First-principles data

inverse spinel nickel ferrite (Imma, no. 74) / hybrid DFT (HSE06) / ΔE_f: -1.7 eV atom⁻¹; vs observed: NiFe2O4 (alloy, Fd-3m): formation enthalpy = -1071 kJ/mol (298.15 K, assessed experimental thermochemistry)